Relaxed structures from a DFT study of K on Zr's site in HfZrO4 (Cmmm)

They can include metastable forms and reference structures, such as a clean host or a free molecule. Learned potentials proposed many of the starting structures, and made any amorphous part.

A periodic cell (Hf12KO48Zr11, charge -3), relaxed in HSE06:
72
Lattice="6.855 -6.8707 0 -6.855 -6.8707 0 0 0 -9.7154" pbc="T T T"
Hf 3.433 -10.286 -9.701
Hf 3.434 -3.447 -9.701
O 0.015 -12.405 -8.096
Zr 0.006 -10.3 -8.096
O -3.413 -9.196 -8.097
O 3.434 -8.908 -8.097
O -0.005 -8.2 -8.096
K -3.437 -6.866 -8.096
Zr 3.426 -6.866 -8.096
O -0.003 -5.534 -8.096
O 3.425 -4.825 -8.096
O -3.427 -4.536 -8.096
Zr 0.005 -3.429 -8.096
O 0.006 -1.329 -8.097
O -1.319 -10.318 -6.474
O 1.327 -10.286 -6.473
Hf 3.432 -10.284 -6.493
Hf -6.851 -6.867 -6.462
Hf -0.004 -6.866 -6.462
O 2.111 -6.87 -6.467
O 4.747 -6.866 -6.469
O -1.32 -3.419 -6.474
O 1.327 -3.44 -6.473
Hf 3.432 -3.445 -6.492
O -4.924 -6.877 -6.162
O -1.932 -6.866 -6.17
Zr 0.002 -10.302 -4.854
O -3.421 -9.01 -4.86
Zr -3.424 -6.867 -4.875
Zr 3.43 -6.867 -4.851
O -3.426 -4.725 -4.863
Zr 0.002 -3.43 -4.854
O -0.098 -12.386 -4.833
O 3.433 -8.954 -4.824
O 0.1 -8.218 -4.831
O 0.103 -5.514 -4.833
O 3.431 -4.78 -4.827
O -0.104 -1.348 -4.83
O 1.337 -10.354 -3.239
Hf -3.423 -10.3 -3.239
O -1.329 -10.252 -3.238
Hf -6.841 -6.866 -3.239
O -4.795 -6.867 -3.239
O -2.055 -6.865 -3.238
Hf -0.01 -6.866 -3.239
O 2.102 -6.867 -3.24
O 4.756 -6.864 -3.238
O -1.33 -3.487 -3.238
Hf -3.424 -3.438 -3.239
O 1.337 -3.378 -3.24
O 3.431 -8.954 -1.653
O 3.428 -4.781 -1.651
O -0.096 -12.385 -1.645
Zr 0.005 -10.301 -1.623
O -3.422 -9.01 -1.617
O 0.102 -8.218 -1.646
Zr -3.425 -6.868 -1.602
Zr 3.429 -6.868 -1.627
O 0.104 -5.515 -1.644
O -3.427 -4.725 -1.615
Zr 0.005 -3.429 -1.624
O -0.103 -1.348 -1.647
O -4.923 -6.876 -0.315
O -1.932 -6.867 -0.307
Hf 0.004 -13.735 -0.016
O -1.319 -10.319 -0.004
O 1.327 -10.287 -0.003
Hf -0.004 -6.864 -0.016
O 2.11 -6.869 -0.01
O 4.747 -6.865 -0.009
O -1.319 -3.42 -0.004
O 1.327 -3.441 -0.003

A periodic cell (Hf12KO48Zr11, charge -2, net moment 1 μB), relaxed in HSE06 with forces of up to 0.29 eV/Å left:
72
Lattice="6.855 -6.8707 0 -6.855 -6.8707 0 0 0 -9.7154" pbc="T T T"
Hf -3.391 -10.311 -9.696
O -1.292 -10.328 -9.708
Hf 3.464 -10.268 -9.692
O 4.679 -6.887 -9.708
Hf 6.663 -6.835 -9.687
O 1.355 -3.441 -9.706
K -3.679 -6.859 -8.176
O 0.077 -12.413 -8.109
Zr 0.036 -10.277 -8.089
O -3.37 -9.183 -8.093
O 3.424 -8.905 -8.086
O 0.021 -8.191 -8.094
Zr 3.304 -6.864 -8.066
O 0.015 -5.524 -8.101
O 3.428 -4.826 -8.102
O -3.374 -4.543 -8.101
Zr 0.024 -3.423 -8.089
O -0.008 -1.31 -8.09
Hf -3.403 -10.316 -6.495
O -1.297 -10.339 -6.483
O 1.348 -10.296 -6.462
O 4.728 -6.855 -6.498
Hf -0.055 -6.843 -6.462
Hf -3.402 -3.428 -6.488
O -1.3 -3.4 -6.47
O 1.341 -3.425 -6.462
O 2.083 -6.864 -6.422
Hf 6.828 -6.87 -6.441
O -1.995 -6.86 -6.295
O -4.954 -6.87 -6.145
Zr 0.009 -10.296 -4.854
O -3.394 -9.01 -4.861
Zr -3.421 -6.874 -4.934
O -3.389 -4.732 -4.854
O -0.114 -12.383 -4.819
O 3.452 -8.96 -4.816
O 0.061 -8.208 -4.847
Zr 3.485 -6.874 -4.849
O 0.055 -5.508 -4.833
O 3.457 -4.788 -4.825
Zr 0.007 -3.413 -4.845
O -0.116 -1.33 -4.809
O -2.03 -6.874 -3.279
Hf 0.037 -6.873 -3.255
O 2.104 -6.866 -3.26
O 1.35 -10.352 -3.24
Hf -3.398 -10.311 -3.245
O -1.309 -10.26 -3.23
O 4.772 -6.879 -3.201
Hf -6.807 -6.828 -3.229
O -4.769 -6.848 -3.249
O -1.31 -3.454 -3.202
Hf -3.409 -3.442 -3.234
O 1.356 -3.378 -3.239
O 3.427 -8.956 -1.652
Zr -3.295 -6.876 -1.716
O -0.094 -12.383 -1.609
Zr 0.027 -10.291 -1.616
O -3.378 -9.002 -1.627
O 0.075 -8.207 -1.642
Zr 3.387 -6.867 -1.636
O 0.089 -5.52 -1.644
O -3.44 -4.757 -1.591
O 3.431 -4.783 -1.645
Zr 0.049 -3.464 -1.614
O 0.005 -1.309 -1.588
O -5.031 -7.126 -0.455
O -1.984 -6.851 -0.263
O 1.353 -10.287 0
Hf -0.041 -6.866 -0.005
O 2.067 -6.867 -0.02
O -1.292 -3.389 -0.014

A periodic cell (Hf12KO48Zr11, net moment 1 μB), relaxed in HSE06 with forces of up to 0.23 eV/Å left:
72
Lattice="6.855 -6.8707 0 -6.855 -6.8707 0 0 0 -9.7154" pbc="T T T"
Hf 3.408 -10.281 -9.671
O -1.386 -10.244 -9.695
O 1.307 -10.241 -9.697
Hf 6.688 -6.868 -9.687
O 2.145 -6.804 -9.695
O -4.477 -8.512 -9.008
O 0.046 -12.401 -8.118
Zr -0.003 -10.284 -8.087
O 3.438 -8.873 -8.071
O -0.01 -8.174 -8.078
Zr 3.423 -6.845 -8.052
O -0.044 -5.54 -8.076
O -3.489 -4.582 -8.1
O 3.43 -4.607 -8.111
Zr -0.036 -3.435 -8.096
O -0.126 -1.324 -8.083
K -2.981 -6.887 -8.014
O 1.302 -10.282 -6.471
O -1.394 -10.25 -6.491
Hf -6.789 -6.861 -6.456
O 4.772 -6.76 -6.473
Hf -3.45 -3.457 -6.49
O -1.335 -3.454 -6.465
O 1.36 -3.386 -6.508
Hf 0.059 -6.856 -6.428
O 2.172 -6.786 -6.441
O -4.835 -6.938 -6.312
Hf 3.408 -3.659 -6.302
O -1.85 -6.882 -5.998
O -3.437 -9.043 -4.903
Zr -3.469 -6.869 -4.899
O -3.474 -4.753 -4.857
Zr -0.011 -3.421 -4.852
O -0.033 -12.388 -4.825
Zr -0.004 -10.285 -4.842
O 3.447 -8.99 -4.816
O 0.18 -8.22 -4.816
Zr 3.534 -6.967 -4.829
O 0.171 -5.49 -4.814
O 3.438 -4.814 -4.766
O -0.088 -1.321 -4.822
O 2.15 -6.874 -3.259
O 1.322 -10.353 -3.225
O -1.337 -10.268 -3.221
Hf -3.442 -10.221 -3.233
Hf -6.805 -6.856 -3.212
O -4.757 -6.914 -3.209
O -2.03 -6.892 -3.232
Hf 0.056 -6.856 -3.248
O 4.792 -6.856 -3.182
Hf -3.45 -3.489 -3.228
O -1.353 -3.502 -3.242
O 1.327 -3.349 -3.233
Zr -3.27 -6.86 -1.699
O 0.119 -5.52 -1.654
O 3.418 -4.779 -1.681
Zr 0.011 -10.265 -1.611
O -3.4 -8.998 -1.646
O 3.431 -8.976 -1.645
O 0.176 -8.207 -1.641
Zr 3.381 -6.937 -1.648
O -3.5 -4.779 -1.563
Zr -0.031 -3.446 -1.63
O -0.044 -1.33 -1.586
O 0.084 -12.411 -1.544
O -1.883 -6.91 -0.357
Hf 3.406 -3.563 -0.159
O -4.789 -7.468 -0.01
Hf 0.058 -6.849 -0.007
O 4.727 -6.786 -0.004
O 1.308 -3.568 -0.022
O -1.349 -3.425 -0.008

A periodic cell (Hf12KO48Zr11, charge +1), relaxed in DD-RSH-CAM with forces of up to 0.46 eV/Å left:
72
Lattice="6.855 -6.8707 0 -6.855 -6.8707 0 0 0 -9.7154" pbc="T T T"
O -1.282 -10.277 -9.701
O 1.359 -10.239 -9.69
Hf 6.683 -6.862 -9.691
Hf 0.032 -6.831 -9.71
O 2.138 -6.83 -9.704
O 4.712 -6.753 -9.703
Hf -3.414 -3.47 -9.664
O -1.28 -3.44 -9.708
O 1.468 -3.075 -9.67
O -4.668 -8.806 -9.181
O 0.067 -12.393 -8.126
Zr 0.073 -10.272 -8.07
O 3.462 -8.916 -8.065
O -0.012 -8.157 -8.07
K -3.215 -7.059 -8.051
Zr 3.388 -6.899 -8.055
O 0.046 -5.479 -8.096
O -3.418 -4.625 -8.083
O 3.394 -4.598 -8.136
O -0.127 -1.311 -8.068
Zr -0.156 -3.411 -7.981
O -1.38 -10.268 -6.513
O 4.743 -6.749 -6.477
Hf -3.465 -3.495 -6.471
O 1.359 -3.37 -6.505
Hf 0.037 -13.695 -6.448
O 1.312 -10.278 -6.448
Hf 0.019 -6.827 -6.426
O 2.151 -6.8 -6.446
O -1.332 -3.436 -6.403
Hf 3.423 -3.689 -6.31
O -4.872 -6.922 -6.244
O -1.905 -6.825 -6.096
O -3.41 -9.063 -4.917
Zr -3.456 -6.869 -4.897
O -0.061 -12.361 -4.82
Zr -0.043 -10.257 -4.841
O 3.45 -9.007 -4.818
O 0.122 -8.181 -4.811
Zr 3.508 -6.98 -4.831
O 0.16 -5.469 -4.802
O -3.466 -4.761 -4.834
O 3.422 -4.817 -4.763
Zr 0.077 -3.383 -4.84
O -0.097 -1.306 -4.821
O -1.336 -3.492 -3.255
Hf 0.039 -13.698 -3.22
O -1.308 -10.28 -3.202
O 1.332 -10.324 -3.25
Hf -3.415 -10.227 -3.245
O -4.756 -6.941 -3.196
O -2.035 -6.888 -3.216
O 2.143 -6.9 -3.24
O 4.769 -6.85 -3.203
Hf 0.062 -6.821 -3.23
Hf -3.46 -3.496 -3.231
O 1.339 -3.31 -3.196
Zr -3.275 -6.902 -1.69
O 3.426 -4.81 -1.703
Zr -0.127 -3.375 -1.705
Zr 0.099 -10.246 -1.626
O -3.288 -9.05 -1.622
O 3.471 -9.013 -1.625
O 0.152 -8.182 -1.629
Zr 3.395 -6.981 -1.647
O 0.166 -5.444 -1.599
O -3.486 -4.795 -1.571
O -0.181 -1.311 -1.625
O 0.109 -12.406 -1.539
O -1.915 -6.855 -0.313
Hf 3.63 -3.651 -0.189
O -4.913 -7.652 -0.146

A periodic cell (Hf12KO48Zr11, charge -1), relaxed in DD-RSH-CAM with forces of up to 0.30 eV/Å left:
72
Lattice="6.855 -6.8707 0 -6.855 -6.8707 0 0 0 -9.7154" pbc="T T T"
O -1.389 -10.256 -9.701
O 1.286 -10.24 -9.706
Hf 3.396 -10.219 -9.683
O 2.171 -6.807 -9.698
O 4.785 -6.84 -9.714
Hf -0.051 -0.079 -9.695
O -4.192 -8.546 -9.002
O 0.046 -12.433 -8.121
Zr -0.02 -10.318 -8.098
O 3.439 -8.828 -8.071
O -0.002 -8.198 -8.085
Zr 3.473 -6.803 -8.068
O -0.055 -5.572 -8.069
O 3.428 -4.575 -8.105
O -3.529 -4.491 -8.105
Zr -0.023 -3.467 -8.111
O -0.064 -1.361 -8.07
K -3.027 -6.753 -8.019
O -1.389 -10.258 -6.489
O 1.286 -10.28 -6.471
Hf 3.398 -10.276 -6.488
Hf -6.784 -6.88 -6.452
O 2.174 -6.8 -6.463
O 4.77 -6.787 -6.461
O -1.343 -3.457 -6.474
O 1.337 -3.414 -6.497
Hf 0.057 -6.892 -6.433
Hf 3.396 -3.587 -6.311
O -4.845 -6.919 -6.246
O -1.851 -6.93 -6.001
O -3.45 -9.03 -4.872
Zr -3.446 -6.859 -4.871
O -3.465 -4.73 -4.87
Zr -0.031 -3.444 -4.856
O -0.038 -12.4 -4.834
Zr -0.005 -10.306 -4.842
O 3.428 -8.97 -4.803
O 0.18 -8.238 -4.807
Zr 3.49 -6.948 -4.833
O 0.149 -5.517 -4.823
O 3.426 -4.799 -4.823
O -0.08 -1.339 -4.817
O -1.367 -3.518 -3.254
O 1.308 -10.37 -3.224
Hf -3.455 -10.267 -3.226
O -1.342 -10.308 -3.23
Hf -6.803 -6.869 -3.219
O -4.755 -6.872 -3.199
O -2.052 -6.873 -3.2
Hf 0.027 -6.876 -3.242
O 2.153 -6.848 -3.239
O 4.785 -6.816 -3.208
Hf -3.463 -3.488 -3.22
O 1.308 -3.391 -3.241
O -3.395 -8.985 -1.719
O 3.421 -8.943 -1.667
O 0.106 -5.548 -1.665
Zr -0.02 -10.294 -1.607
O 0.158 -8.231 -1.647
Zr -3.316 -6.864 -1.625
Zr 3.424 -6.879 -1.639
O -3.494 -4.748 -1.553
O 3.395 -4.742 -1.644
Zr -0.045 -3.481 -1.636
O -0.072 -1.357 -1.631
O 0.091 -12.441 -1.535
O -1.858 -6.887 -0.365
Hf 3.341 -3.433 -0.108
O -4.736 -7.441 -0.014
Hf 0.072 -6.878 -0.011
O 1.24 -3.637 -0.044
O -1.363 -3.412 -0.001

A periodic cell (Hf12KO48Zr11, charge -3), relaxed in DD-RSH-CAM:
72
Lattice="6.855 -6.8707 0 -6.855 -6.8707 0 0 0 -9.7154" pbc="T T T"
Hf 3.433 -10.279 -9.701
Hf 3.433 -3.454 -9.702
O 0.015 -12.408 -8.097
Zr 0.005 -10.3 -8.097
O -3.415 -9.213 -8.097
O 3.433 -8.904 -8.096
O -0.005 -8.198 -8.096
K -3.435 -6.866 -8.096
Zr 3.427 -6.866 -8.096
O -0.004 -5.536 -8.096
O 3.426 -4.828 -8.096
O -3.427 -4.52 -8.096
Zr 0.005 -3.43 -8.096
O 0.008 -1.327 -8.097
O -1.314 -10.319 -6.473
O 1.321 -10.285 -6.473
Hf 3.432 -10.277 -6.492
Hf -6.85 -6.867 -6.46
Hf -0.004 -6.866 -6.46
O 2.116 -6.87 -6.466
O 4.742 -6.866 -6.467
Hf 3.432 -3.453 -6.491
O -1.315 -3.418 -6.473
O 1.322 -3.442 -6.473
O -4.925 -6.876 -6.152
O -1.929 -6.867 -6.158
Zr 0.002 -10.302 -4.854
O -3.422 -9.017 -4.861
Zr -3.425 -6.867 -4.874
Zr 3.43 -6.867 -4.85
O -3.426 -4.718 -4.864
Zr 0.002 -3.431 -4.854
O -0.094 -12.387 -4.832
O 3.432 -8.954 -4.823
O 0.097 -8.217 -4.83
O 0.099 -5.516 -4.832
O 3.43 -4.781 -4.824
O -0.099 -1.346 -4.83
O 1.332 -10.351 -3.239
Hf -3.423 -10.301 -3.238
O -1.325 -10.255 -3.238
Hf -6.839 -6.866 -3.239
O -4.79 -6.867 -3.238
O -2.06 -6.866 -3.239
Hf -0.011 -6.866 -3.239
O 2.106 -6.867 -3.239
O 4.753 -6.864 -3.238
O -1.325 -3.483 -3.238
Hf -3.424 -3.437 -3.239
O 1.332 -3.382 -3.239
O 3.431 -8.953 -1.654
O 3.429 -4.781 -1.653
O -0.092 -12.387 -1.646
Zr 0.005 -10.301 -1.623
O -3.423 -9.016 -1.616
O 0.099 -8.217 -1.647
Zr -3.425 -6.868 -1.604
Zr 3.429 -6.867 -1.627
O 0.1 -5.517 -1.645
O -3.426 -4.718 -1.613
Zr 0.005 -3.429 -1.624
O -0.098 -1.347 -1.648
O -4.925 -6.875 -0.326
O -1.929 -6.867 -0.32
Hf 0.005 -13.735 -0.018
O -1.314 -10.32 -0.004
O 1.322 -10.286 -0.004
Hf -0.004 -6.864 -0.018
O 2.115 -6.869 -0.011
O 4.742 -6.865 -0.011
O -1.314 -3.418 -0.004
O 1.321 -3.443 -0.003

A periodic cell (Hf12KO48Zr11, charge -2, net moment 1 μB), relaxed in DD-RSH-CAM with forces of up to 0.13 eV/Å left:
72
Lattice="6.855 -6.8707 0 -6.855 -6.8707 0 0 0 -9.7154" pbc="T T T"
Hf -3.402 -10.311 -9.698
O -1.296 -10.328 -9.713
Hf 3.456 -10.265 -9.696
O 4.684 -6.881 -9.712
Hf 6.664 -6.85 -9.697
O 1.342 -3.444 -9.71
K -3.61 -6.861 -8.163
O 0.06 -12.418 -8.116
Zr 0.027 -10.281 -8.092
O -3.38 -9.195 -8.092
O 3.421 -8.901 -8.091
O 0.017 -8.191 -8.097
Zr 3.309 -6.864 -8.066
O 0.012 -5.531 -8.096
O 3.425 -4.828 -8.104
O -3.391 -4.531 -8.102
Zr 0.018 -3.427 -8.091
O -0.015 -1.312 -8.092
Hf -3.408 -10.321 -6.494
O -1.298 -10.337 -6.48
O 1.337 -10.295 -6.466
Hf -0.045 -6.854 -6.457
O 4.723 -6.856 -6.494
Hf -3.408 -3.419 -6.489
O -1.302 -3.406 -6.471
O 1.332 -3.43 -6.466
O 2.097 -6.864 -6.426
Hf 6.829 -6.868 -6.442
O -1.984 -6.863 -6.256
O -4.947 -6.871 -6.155
Zr 0.005 -10.301 -4.853
O -3.405 -9.012 -4.864
Zr -3.434 -6.872 -4.93
O -3.406 -4.727 -4.859
O -0.101 -12.389 -4.817
O 3.448 -8.957 -4.816
O 0.071 -8.21 -4.839
Zr 3.491 -6.871 -4.848
O 0.068 -5.514 -4.835
O 3.451 -4.785 -4.823
Zr 0.003 -3.419 -4.846
O -0.106 -1.333 -4.812
O -2.037 -6.87 -3.274
Hf 0.043 -6.868 -3.254
O 2.113 -6.865 -3.259
Hf -3.405 -10.304 -3.245
O -1.312 -10.263 -3.231
O 1.342 -10.35 -3.238
O -4.76 -6.856 -3.237
O 4.765 -6.873 -3.202
Hf -6.807 -6.846 -3.223
O -1.314 -3.46 -3.213
Hf -3.413 -3.44 -3.238
O 1.346 -3.381 -3.24
O 3.427 -8.953 -1.655
Zr -3.277 -6.869 -1.712
O -0.088 -12.391 -1.608
Zr 0.019 -10.294 -1.619
O -3.391 -8.997 -1.627
O 0.082 -8.205 -1.645
Zr 3.387 -6.863 -1.641
O 0.093 -5.519 -1.647
O -3.433 -4.751 -1.596
O 3.428 -4.78 -1.647
Zr 0.036 -3.446 -1.617
O -0.011 -1.314 -1.596
O -4.99 -7.088 -0.412
O -1.964 -6.851 -0.274
O 1.341 -10.284 -0.003
Hf -0.021 -6.861 -0.01
O 2.081 -6.866 -0.02
O -1.296 -3.392 -0.012

A periodic cell (Hf12KO48Zr11, net moment 1 μB), relaxed in DD-RSH-CAM with forces of up to 0.25 eV/Å left:
72
Lattice="6.855 -6.8707 0 -6.855 -6.8707 0 0 0 -9.7154" pbc="T T T"
O -1.38 -10.253 -9.696
O 1.305 -10.252 -9.698
Hf 3.412 -10.268 -9.675
Hf 6.68 -6.879 -9.688
O 2.145 -6.809 -9.699
O 4.72 -6.797 -9.714
O -4.473 -8.459 -9.043
O 0.035 -12.412 -8.116
Zr -0.001 -10.294 -8.086
O 3.434 -8.862 -8.073
O -0.009 -8.181 -8.077
Zr 3.413 -6.845 -8.053
O -0.038 -5.549 -8.077
O 3.429 -4.595 -8.111
O -3.48 -4.548 -8.097
Zr -0.035 -3.447 -8.095
O -0.106 -1.327 -8.083
K -3.011 -6.837 -8.016
O -1.384 -10.265 -6.487
O 1.3 -10.283 -6.47
Hf 3.409 -10.309 -6.484
Hf -6.796 -6.867 -6.452
O 4.761 -6.772 -6.472
O -1.326 -3.444 -6.463
O 1.358 -3.397 -6.505
Hf 0.049 -6.865 -6.425
O 2.169 -6.79 -6.442
O -4.843 -6.93 -6.288
Hf 3.412 -3.659 -6.3
O -1.861 -6.897 -6.012
O -3.438 -9.048 -4.898
Zr -3.465 -6.866 -4.899
O -3.464 -4.745 -4.859
O -0.04 -12.394 -4.823
Zr 0.004 -10.292 -4.839
O 3.445 -8.986 -4.811
O 0.173 -8.222 -4.814
Zr 3.524 -6.963 -4.827
O 0.159 -5.499 -4.815
O 3.439 -4.813 -4.769
Zr -0.008 -3.426 -4.848
O -0.082 -1.326 -4.819
O 2.152 -6.874 -3.251
O 1.322 -10.36 -3.222
O -1.33 -10.275 -3.222
Hf -3.437 -10.227 -3.235
Hf -6.804 -6.863 -3.211
O -4.75 -6.904 -3.207
O -2.031 -6.891 -3.235
Hf 0.059 -6.859 -3.245
O 4.784 -6.858 -3.188
Hf -3.444 -3.49 -3.229
O -1.343 -3.499 -3.239
O 1.327 -3.359 -3.23
O -3.393 -9.001 -1.653
Zr -3.257 -6.858 -1.705
O 3.421 -4.778 -1.674
Zr 0.015 -10.272 -1.611
O 3.429 -8.975 -1.648
O 0.164 -8.213 -1.641
Zr 3.387 -6.937 -1.647
O 0.115 -5.526 -1.649
O -3.484 -4.773 -1.563
Zr -0.024 -3.453 -1.625
O -0.053 -1.333 -1.591
O 0.072 -12.421 -1.545
O -1.889 -6.915 -0.351
Hf 3.407 -3.562 -0.166
O -4.789 -7.433 -0.041
Hf 0.053 -6.862 -0.007
O 1.311 -3.546 -0.018
O -1.341 -3.424 -0.005

A periodic cell (Hf12KO48Zr11, charge +1, net moment 2 μB), relaxed in HSE06 with forces of up to 0.16 eV/Å left:
72
Lattice="6.855 -6.8707 0 -6.855 -6.8707 0 0 0 -9.7154" pbc="T T T"
Hf 3.399 -10.295 -9.683
O -1.389 -10.231 -9.708
O 1.298 -10.229 -9.708
O -4.751 -7.444 -9.656
O 2.151 -6.797 -9.679
Hf 6.705 -6.845 -9.699
O -4.427 -8.493 -8.946
O 0.045 -12.389 -8.12
Zr -0.01 -10.27 -8.099
O 3.443 -8.881 -8.08
O 0.021 -8.154 -8.09
Zr 3.501 -6.857 -8.084
O -0.093 -5.535 -8.074
O -3.502 -4.599 -8.108
O 3.433 -4.627 -8.108
Zr -0.052 -3.406 -8.105
O -0.127 -1.307 -8.093
K -2.852 -6.888 -7.912
O -1.41 -10.258 -6.507
O 1.286 -10.253 -6.458
Hf 3.389 -10.329 -6.506
Hf -6.776 -6.857 -6.473
Hf 0.207 -6.807 -6.491
O 2.213 -6.811 -6.451
O 4.798 -6.768 -6.476
O -1.348 -3.448 -6.472
O 1.346 -3.392 -6.52
O -4.81 -6.929 -6.315
Hf 3.391 -3.66 -6.302
O -1.738 -7.15 -5.877
Zr -0.047 -10.326 -4.856
O -3.471 -9.049 -4.892
O 0.022 -8.175 -4.881
O 0.167 -5.48 -4.856
O -3.438 -4.794 -4.883
Zr -0.022 -3.402 -4.86
O -0.032 -12.39 -4.83
O 3.453 -9 -4.828
Zr 3.576 -6.98 -4.822
Zr -3.56 -6.892 -4.822
O 3.437 -4.83 -4.777
O -0.079 -1.304 -4.827
O 1.309 -10.313 -3.272
O 2.125 -6.904 -3.305
Hf 0.021 -6.801 -3.259
Hf 0.013 -13.726 -3.203
O -1.351 -10.273 -3.223
Hf -3.46 -10.245 -3.231
O -4.768 -6.917 -3.205
O -2.061 -6.875 -3.213
O 4.785 -6.857 -3.165
Hf -3.454 -3.496 -3.238
O -1.358 -3.495 -3.244
O 1.315 -3.355 -3.241
O 3.415 -8.982 -1.662
O 0.168 -8.179 -1.664
Zr -3.273 -6.865 -1.653
Zr 3.325 -6.947 -1.658
O 0.11 -5.51 -1.665
O 3.395 -4.788 -1.676
O 0.093 -12.395 -1.558
Zr 0.014 -10.245 -1.626
O -3.423 -9.002 -1.644
O -3.522 -4.787 -1.576
Zr -0.027 -3.424 -1.632
O -0.013 -1.313 -1.581
O -1.892 -6.904 -0.32
Hf 3.397 -3.564 -0.148
Hf 0.063 -6.848 -0.031
O 4.737 -6.798 -0.043
O 1.301 -3.557 -0.012
O -1.358 -3.414 -0.02

A periodic cell (Hf12KO48Zr11, charge +1, net moment 2 μB), relaxed in DD-RSH-CAM with forces of up to 0.12 eV/Å left:
72
Lattice="6.855 -6.8707 0 -6.855 -6.8707 0 0 0 -9.7154" pbc="T T T"
Hf 3.406 -10.28 -9.685
O -1.382 -10.242 -9.705
O 1.299 -10.244 -9.707
O -4.753 -7.432 -9.702
Hf 6.699 -6.867 -9.698
O 2.154 -6.799 -9.684
O -4.428 -8.458 -8.992
O 0.028 -12.405 -8.12
Zr -0.007 -10.287 -8.097
O 3.442 -8.866 -8.082
O 0.028 -8.166 -8.083
Zr 3.494 -6.851 -8.086
O -0.074 -5.553 -8.06
O -3.485 -4.557 -8.101
O 3.436 -4.611 -8.108
Zr -0.046 -3.425 -8.099
O -0.111 -1.317 -8.091
K -2.921 -6.836 -7.932
O -1.397 -10.262 -6.5
O 1.29 -10.265 -6.465
Hf 3.396 -10.302 -6.499
Hf -6.802 -6.862 -6.465
Hf 0.223 -6.844 -6.474
O 2.217 -6.801 -6.456
O 4.783 -6.778 -6.472
O -1.338 -3.444 -6.467
O 1.35 -3.4 -6.512
O -4.834 -6.924 -6.299
Hf 3.401 -3.651 -6.303
O -1.803 -7.095 -5.934
Zr -0.024 -10.307 -4.851
O -3.46 -9.035 -4.891
O 0.062 -8.184 -4.873
O 0.145 -5.5 -4.86
O -3.447 -4.782 -4.883
Zr -0.015 -3.412 -4.855
O -0.036 -12.394 -4.825
O 3.449 -8.99 -4.817
Zr 3.563 -6.969 -4.818
Zr -3.613 -6.875 -4.808
O 3.442 -4.82 -4.784
O -0.078 -1.311 -4.82
O 1.315 -10.334 -3.254
O 2.134 -6.886 -3.29
Hf 0.031 -6.833 -3.266
Hf -0.001 -13.728 -3.199
O -1.339 -10.274 -3.226
Hf -3.446 -10.243 -3.236
O -4.775 -6.905 -3.183
O -2.066 -6.884 -3.243
O 4.773 -6.856 -3.172
Hf -3.446 -3.492 -3.234
O -1.348 -3.496 -3.244
O 1.32 -3.369 -3.24
O -3.409 -9.005 -1.652
O 3.415 -8.977 -1.661
O 0.162 -8.189 -1.659
Zr -3.243 -6.865 -1.663
Zr 3.335 -6.941 -1.655
O 0.1 -5.526 -1.663
O 3.405 -4.781 -1.674
O 0.07 -12.408 -1.552
Zr 0.016 -10.258 -1.622
O -3.49 -4.784 -1.573
Zr -0.02 -3.441 -1.63
O -0.034 -1.322 -1.587
O -1.89 -6.918 -0.315
Hf 3.4 -3.561 -0.154
Hf 0.063 -6.858 -0.026
O 4.73 -6.804 -0.034
O 1.304 -3.548 -0.012
O -1.345 -3.418 -0.013
